First-principles data

Formula  Symmetry  System  Theory  Remark  Result  experiment
FeSeS  Pmn21  +2.4% biaxial strain in the (100) plane  PBE+rVV10L  -  minimum optical phonon frequency ω_min at the Γ point (imaginary modes negative) 153.1 cm^-1  -
orthorhombic AlScYN3  Imm2  -1% (010) biaxial strain  GGA-PBEsol  -  strain energy 3.260 meV per atom; average of the two in-plane principal stresses (tension taken as positive) -4.545 GPa  -
cubic cobalt  Fm-3m  +2.4% (001) biaxial strain  GGA-PBEsol  -  magnetic moment per atom 1.6 μB per atom  unstrained Co (fcc, Fm-3m): saturation moment per atom = 1.7 μB (bulk phase value)
tetragonal Zr2CaPbO6  I-42m  -  r2SCAN meta-GGA  -  cell volume per atom 14 Å3/atom  -
trigonal Al5ScN6  P3m1  -  HSE06 hybrid DFT  -  calculated band gap 4.3 eV  -
orthorhombic NiPdSi2  Pmn2_1  -  MACE-MPA-0 (machine-learned potential)  -  minimum optical phonon frequency ω_min at the Γ point (imaginary modes negative) 99.15 cm^-1  -
ThZr2O6  P-31m  -  BLYP  doubtful: it includes the strain energy of another functional's geometry  formation energy -3.7 eV atom⁻¹  -
hexagonal ordered W0.5Mo0.5O2  P-6m2  +2% (0001) biaxial strain  GGA-PBE  -  calculated band gap 0.0 eV  -
Li2FeS2O8  P21/c  -  PBE+U  -  highest spin magnetic moment among all atomic sites 3.770 Bohr magnetons  ordered moment = 3.23 μB (for Fe, 1.85 K, neutron powder diffraction)
cubic HgSr  Pm-3m  -  r2SCAN meta-GGA  -  density of electronic states g(E) within roughly 0.2 eV on either side of the Fermi level 0.622 states/eV per atom; ⟨vF⟩ 6.773 10⁵ m/s  -
2H-copper aluminum oxide  P6_3/mmc  +1.2% (0001) biaxial strain  PBEsol+D3  -  calculated minimum vertical band gap 2.620 eV  -
orthorhombic ZnSiN2  Pna21  -2% uniaxial strain along [001]  HSE06 hybrid DFT  -  calculated minimum vertical band gap 5.258 eV  -
hafnium diselenide  -  nanosheet, both in-plane lattice constants changed by +4%  GGA-PBEsol  -  ionization potential (IP) 5.8 eV  -
SrS2  I4/mmm  -  GGA-PBEsol  -  harmonic average of the effective mass of holes over crystal directions 0.804 m_e  -
orthorhombic perovskite lanthanum gallate  -  -  GGA-PBE  -  density 6.949 g/cm^3; average nearest-neighbor distance 2.094 Å; a 5.595 Å; unit-cell parameter b 7.883 Å; lattice parameter c 5.561 Å; mean distance d_avg of the 6 nearest atoms from the Ga site 2.018 Å  density = 7.208 g/cm³ (perovskite, from unit-cell volume), a = 3.875 Å (perovskite, on the paper's own axes)
tetragonal CoRuSi4  P4/mmm  -  GGA-PBEsol  -  formation energy -0.5 eV atom⁻¹  -
cubic silver selenide  Pn-3m  -  GW (G0W0 from PBE)  -  calculated band gap 2.7 eV  Ag2Se (P212121): band gap = 0.2 eV (polycrystal)
CdHgSe2  Cm  -  GGA-PBEsol  -  GH 14.60 GPa; isotropic Young's modulus in the Voigt–Reuss–Hill (VRH) scheme 40.03 GPa; VRH Poisson's ratio 0.371; longitudinal wave speed cL in a polycrystal 3.220 km/s; S-wave velocity of the polycrystalline material 1.459 km/s; Debye temperature ΘD from the average sound velocity 160.3 K  -
cubic GaMo6As  Pm-3  -  rev-vdW-DF2  -  density of electronic states g(E) within roughly 0.2 eV on either side of the Fermi level 0.468 states/eV per atom  -
monoclinic ordered Al2S1.5Se1.5  P2/m  -0.75% [100] uniaxial strain  PBE+D3(BJ)  -  calculated minimum vertical band gap 0.576 eV  -
monoclinic ordered Mg0.5Zn0.5S  Cm  +2.4% (001) biaxial strain  r2SCAN meta-GGA  -  cell volume per atom 22 Å3/atom  -
monoclinic Ni2Pt2GeSi3  Pm  -  PET-OMat-S (machine-learned potential)  -  bulk modulus B0 160 GPa  -
SrFeCO2  P4/mmm  +2.4% biaxial strain in the (100) plane, other dimensions held  SevenNet-l3i5 (machine-learned potential)  -  strain energy 16.96 meV per atom; average of the two in-plane principal stresses (tension taken as positive) 8.853 GPa  -
Ba2TeSeO6  Pm  -  PBE0@PBE  -  calculated minimum vertical band gap 5.190 eV  -
Ba4Ta2O9  P63/m  +1.2% biaxial strain in the (0001) plane  PET-OMAD-S (machine-learned potential)  -  minimum optical phonon frequency ω_min at the Γ point (imaginary modes negative) 35.84 cm^-1  -
monoclinic ordered Hf0.5Zr0.5O2  P2_1/c  -  GGA-PBEsol  -  cell volume per atom 13 Å3/atom  -
cubic Ti4CN3  Pm-3m  +0.5% [110] uniaxial strain  PET-OMat-S (machine-learned potential)  -  strain energy 0.309 meV per atom; uniaxial normal stress (compression negative) 2.038 GPa  -
tetragonal CuAgSc2  P4mm  -  PET-MAD-S 1.6 (machine-learned potential)  without LO-TO splitting  highest optical phonon frequency at Γ 221 cm^-1  -
2H-SnS2  P-3m1  +1% biaxial strain in the (0001) plane, other dimensions held  MACE-MPA-0+D3(BJ) (machine-learned potential)  -  minimum optical phonon frequency ω_min at the Γ point (imaginary modes negative) 198.6 cm^-1  -
monoclinic GaB2N2P  Cm  -  PW91  -  conduction-band effective mass 0.72 m_e  -
hexagonal Sc2MgC2  P-6m2  -1% (0001) biaxial strain  HSE06 hybrid DFT  -  calculated band gap 0.6 eV  -
cubic SnZrBa2O6  Fm-3m  -  GGA-PBE  -  cell volume per atom 15 Å3/atom  -